DFT results

At the r²SCAN level, Nb₃O₂₀TaV₄ [Pm, no. 6] shows a density of 3.54 g/cm³, an energy above competing phases of 0 meV/atom and a cohesive energy of 6.42 eV/atom.
According to HSE, Ag₂MgSe₄Si [Pc, no. 7] has a calculated least direct gap of 2.40 eV.
According to r2SCAN+rVV10, an AgSe₃Sn₂(123) slab [Immm, no. 71] has a work function of 4.75 eV.
According to r2SCAN with independent particles and HSE06's gap, at 589 nm, perovskite zinc metagermanate [Pnma, no. 62] has a birefringence at 589 nm, if that lies below the direct gap of 0.009 and a refractive index at 589 nm, if that lies below the direct gap of 2.01.
At the r²SCAN level, BaGa₂S₆Si [P1, no. 1] shows an electronic permittivity by r2SCAN of 5.09.
According to HSE06+D3, AuCuMgSiTe₄ [I-4, no. 82] has a calculated band gap of 1.43 eV.
At the r²SCAN level, an AlC₂Hf₄(130) slab [Cmcm, no. 63] shows a work function of 3.93 eV.
According to r2SCAN, with independent particles, SbSc₂Te [P6₃/mmc, no. 194] (gap: HSE06) has a thickness for an optical density of 3 at 193 nm of 53 nm, a film's refractive index n at 193 nm of 1.73 and a film's extinction coefficient k at 193 nm of 2.01.
According to r²SCAN, a GaNi₃Ta₂(20-21) slab [P6₃/mmc, no. 194] has a surface energy of 2.52 J/m².
According to HSE, monoclinic ZrO2 [P21/c] has a calculated least direct gap of 5.26 eV. As measured, it has a smallest direct gap of 5.3 eV (monoclinic, electron energy loss spectroscopy).
At the r²SCAN level, a HfN₄Y₃(101) slab [C2/m, no. 12] shows a surface energy of 1.26 J/m².
According to r2SCAN+rVV10, CuIn₅S₄Se₄ [P-42m, no. 111] has a net magnetic moment of 0.00 μB per atom.
According to r2SCAN+rVV10, Au₂S₂Te [C2/m, no. 12] has a net magnetic moment of 0.00 μB per atom.
At the HSE level, scandium tellurate (Sc₂TeO₆) [P321, no. 150] shows a calculated least direct gap of 5.07 eV.
At the r²SCAN level, β-sodium metavanadate [Pnma, no. 62] shows a net magnetic moment of 0.00 μB per atom.
According to r²SCAN, HgLiMg₃ [Cmcm, no. 63] has a density of 4.75 g/cm³, an energy above competing phases of 19 meV/atom, a cohesive energy of 1.65 eV/atom and a states at Fermi level of 0.22 per eV per atom.
According to linear response in r2SCAN, Ga₃LaPd₂ [P6/mmm, no. 191] has an electron-phonon coupling λ in r2SCAN, with any correction for spin-orbit coupling of 0.53.
According to r²SCAN, LiMgP [P-43m] has a volume of 18.2 Å³ per atom.
According to r²SCAN, Al₃CTi₅ [P6₃/mcm, no. 193] has a ratio of the second-greatest to the greatest of the three principal plasma energies of 0.55, a share of sunlight that a flat surface absorbs of 44 %, a transmittance of daylight through a film 10 nm thick of 26 %, a plasmonic quality −ε1/ε2 at 633 nm of 0.04, a reflectance at 633 nm of 53 % and a contrast of the reflectance between polarisations at 633 nm of 8 points.
At the Boltzmann equation in r2SCAN, with Pb's mass set to 75 level, AsBO₅Pb [P3₁, no. 144] (temperature: 300, mass of: Pb, mass: 75.0) shows a share of the lattice thermal conductivity that is tunnelling between modes at 300 K by the Boltzmann equation in r2SCAN, with one element's mass changed of 43.63 %, a share of the heat-carrying phonons' scattering that is by four-phonon collisions at 300 K by the Boltzmann equation in r2SCAN, with one element's mass changed of 23.2 %, a free path beyond which half of the heat is carried at 300 K by the Boltzmann equation in r2SCAN, with one element's mass changed of 2.2 nm, a lattice thermal conductivity along a at 300 K by the Boltzmann equation in r2SCAN, with one element's mass changed of 0.77 W/(m K), a lattice thermal conductivity along b at 300 K by the Boltzmann equation in r2SCAN, with one element's mass changed of 0.77 W/(m K) and a lattice thermal conductivity along c at 300 K by the Boltzmann equation in r2SCAN, with one element's mass changed of 2.28 W/(m K).
At the r²SCAN level, Ge₂O₆Ti [P4₂/mnm, no. 136] shows an electronic permittivity by r2SCAN of 4.94.
At the r²SCAN level, CoMn₆Os [Cmmm, no. 65] shows a density of 8.93 g/cm³, an energy above competing phases of 27 meV/atom, a cohesive energy of 4.13 eV/atom and a states at Fermi level of 0.38 per eV per atom.
According to r²SCAN, Fe₆IrSi [P4/mmm, no. 123] has a shear modulus of 58 GPa and a Young's modulus of 156 GPa.
According to HSE, Hg₂MgTe₃ [Imm2, no. 44] has a calculated band gap of 0.94 eV.
At the HSEsol level, Al₃InTe₄ [P6₃mc, no. 186] shows a formation energy of -0.45 eV per atom.
At the r2SCAN+U+rVV10 level, SrCu3Sn4O12 [Im-3] shows a shear modulus of 100 GPa and a Young's modulus of 257 GPa.
According to r²SCAN, BiO₆ScTe [P-31c, no. 163] has a lattice thermal conductivity in its best direction at 300 K by the Boltzmann equation in r2SCAN of 3.71 W/(m K).
According to HISS, GaO₃Sc [C2/m, no. 12] has a calculated band gap by HISS of 6.35 eV and a calculated excess of the least direct gap over the band gap by HISS of 0.00 eV.
At the Boltzmann equation in r2SCAN level, Ba2Sc2O5 [Pbam] shows a share of the lattice thermal conductivity that is tunnelling between modes at 300 K by the Boltzmann equation in r2SCAN of 10.80 %, a ratio of the best direction's lattice thermal conductivity to the worst's at 300 K by the Boltzmann equation in r2SCAN of 1.24, a lattice thermal conductivity in its worst direction at 300 K by the Boltzmann equation in r2SCAN of 3.85 W/(m K), a mean width of the phonons, as a share of their frequency, at 300 K by the Boltzmann equation in r2SCAN of 2.46 % and a mean lattice thermal conductivity in r2SCAN at 300 K of 4.19 W/(m K).
According to rev-vdW-DF2, AuPd₂Te₆ [C2/m, no. 12] has a net magnetic moment of 0.00 μB per atom.
At the r2SCAN+rVV10 level, MoSTe [P-3m1, no. 164] shows a bulk modulus of 45 GPa.
At the r2SCAN+rVV10 level, Cd₂GeI₆ [R-3m, no. 166] shows a volume of 35.8 Å³ per atom.